Computed values

PtAs2 [Pa-3] by DFT-r2SCAN → enthalpy of formation -0.59 eV atom⁻¹ [experimental value: formation enthalpy -176 kJ/mol (give or take 0.051, at 298 K, from decomposition pressures by torsion effusion)]
thallium cadmium sulfate (Tl2Cd2(SO4)3) [No. 198] by r2SCAN+D4 → modulus of elasticity in shear (isotropic) 22.0 GPa, isotropic Young's modulus 54.1 GPa, isotropic Poisson's ratio 0.229, elastic constant C11 64.7 GPa, elastic constant C12 17.4 GPa, elastic constant C13 17.4 GPa [experimental value: C11 78 GPa (I (cubic), single crystal, Brillouin scattering), C12 30.6 GPa (I (cubic), single crystal, Brillouin scattering)]
khatyrkite (copper dialuminide) by HSEsol → K_0 110 GPa [experimental value: bulk modulus 117 GPa (powder, equation of state fit)]
NaCl-type barium sulphide, at the r2SCAN+rVV10 geometry by G0W0 from PBE → calculated bandgap 3.66 eV [experimental value: band gap 3.88 eV]
ZnAs [Pbca] by SCAN → lattice parameter along the a axis 5.656 Å, b-axis lattice constant 7.200 Å, unit-cell parameter c 7.534 Å [experimental value: a = 5.679, b = 7.277, c = 7.559 Å (powder, X-ray diffraction, on the paper's own axes)]
ferroselite (iron diselenide) by BEEF-vdW → average volume per atom 17.0 Å³ per atom [experimental value: volume 16.52 Å³/atom (198 K, diffraction)]
palladium(II) selenide (PdSe) [No. 135] by DFT-HSE06 → enthalpy of formation -0.50 eV atom⁻¹
monazite-type strontium selenate by optB86b-vdW → average volume per atom 14.6 Å³ per atom [experimental value: volume 14.52 Å³/atom (diffraction)]
EuB6 [Pm-3m] by DFT-r2SCAN → enthalpy of formation -0.56 eV atom⁻¹
zinc-blende cuprous chloride by revTPSS → elastic constant C33 59.4 GPa, elastic constant C44 8.8 GPa, elastic constant C66 8.8 GPa [experimental value: C44 15.7 GPa (cubic ZnS structure)]
AlB2-type CrB2 [P6/mmm] by r2SCAN+D3 → elastic constant C33 416 GPa, elastic constant C44 157 GPa, elastic constant C66 271 GPa [experimental value: C33 343.3 GPa (single crystal, 300 K, rectangular parallelepiped resonance), C44 143.1 GPa (single crystal, 300 K, rectangular parallelepiped resonance), C66 233.2 GPa (single crystal, 300 K, rectangular parallelepiped resonance)]
Na2CdSnS4 [C2] by DFT-HSE06 → calculated bandgap 3.08 eV
CsTi3Bi5 [P6/mmm] by DFT-PBE → modulus of elasticity in shear (isotropic) 12.4 GPa, isotropic Young's modulus 31.3 GPa, isotropic Poisson's ratio 0.265, elastic constant C11 74.6 GPa, elastic constant C12 31.8 GPa, elastic constant C13 9.4 GPa
chalcopyrite-type zinc tin antimonide by r2SCANh → lattice parameter along the a axis 6.298 Å, unit-cell parameter c 12.636 Å [experimental value: a = 6.273, c = 12.546 Å (chalcopyrite, 298 K)]
klockmannite copper monoselenide [No. 194] by r2SCANh → lattice parameter along the a axis 3.990 Å, unit-cell parameter c 17.298 Å [experimental value: a = 3.94, c = 17.25 Å (klockmannite, approximately B18 type, subcell; superstructure a'=12a)]
FeSi-type osmium monosilicide [No. 198] by BLYP → enthalpy of formation -0.16 eV atom⁻¹ [experimental value: formation enthalpy -65.2 kJ/mol (298 K)]
Nb5Ga3 [No. 140] by MACE-MPA-0 (a learned potential that was trained on PBE), at its own relaxed structure and not DFT's → average volume per atom 17.0 Å³ per atom [experimental value: volume 16.78 Å³/atom (diffraction)]
demicheleite-(Cl) (BiSCl) [Pnma] by DFT-PBEsol → average volume per atom 25.5 Å³ per atom [experimental value: volume 25.79 Å³/atom (diffraction)]
mixed-valence perovskite CsAuCl3, at the r2SCAN+rVV10 geometry by G0W0 from HSE06 → calculated bandgap 1.43 eV
CaAl2Si2O7(OH)2·H2O [No. 63] by B3LYP → calculated smallest valence-to-conduction band separation at the same k-point 7.41 eV
CaMg2Bi2 [No. 164] by DFT-HSE06 → lattice parameter along the a axis 4.757 Å, unit-cell parameter c 7.694 Å [experimental value: a = 4.724 Å (trigonal CaAl2Si2-type, 300 K, powder XRD)]
ZrI3 [Pmmn] by SCAN → enthalpy of formation -1.08 eV atom⁻¹ [experimental value: ZrI3 (phase not stated): formation enthalpy -397.48 kJ/mol (298 K)]
ferroelectric strontium bismuth niobate by BEEF-vdW → lattice parameter along the a axis 25.349 Å, b-axis lattice constant 5.655 Å, unit-cell parameter c 5.708 Å [experimental value: a = 25, b = 5.506, c = 5.506 Å (diffraction, on the paper's own axes)]
La3S4 [No. 220] by AM05 → lattice parameter along the a axis 8.621 Å [experimental value: a = 8.73 Å]